DFT results

Formula; Space group; System; experimental value; Method; Volume [Å³/atom]
Ta2LiNaS6; R3; -; -; PBEsol; 19.8
AlB3N4; Pm; -; -; GFN1-xTB (tight binding); 8.0
Al2GaInN4; P-6m2; pressure: 8 GPa; -; PBEsol; 11.1
Sr3SnTi2O9; Cmmm; +1.6% biaxial strain in the (001) plane; -; MACE-MPA-0 (machine-learned potential); 13.0
HfTiBa2O6; Fm-3m; -; -; PBE; 13.9
NbWS3Se; Pm; -; -; PBE+D3(BJ); 18.7
Mg3Cd2ZnSe6; P1; Cm order with 40% unlike pairs; -; PBEsol; 26.2
TiZrO4; Cmmm; -; -; PBE; 11.9
B1 YTe; -; -; volume 28.30 Å³/atom (diffraction); WC; 28.2
Ga2InBiO6; R3; -; -; PBE; 12.4
ZnPbTe2; R-3m; -; -; vdW-DF-cx; 28.6
Sc2BeP2S; P-6m2; pressure: 1.5 GPa; -; r2SCAN; 20.9
Al6Cu3IrRu4; Amm2; under biaxial strain of +1% in the (001) plane; -; PET-MAD-S 1.6 (machine-learned potential); 13.3
Ti2PbBaO6; Fm-3m; -; -; PET-MAD-S 1.6 (machine-learned potential); 12.4
ZnBa2Sb2; Ibam; -; volume 35.37 Å³/atom (200 K, diffraction); PBEsol; 34.6
SnPbO3; I4/m; under biaxial strain of -2% in the (001) plane; unstrained SnPbO3 (Fd-3m): volume 15.39 Å³/atom (diffraction); PBEsol; 16.6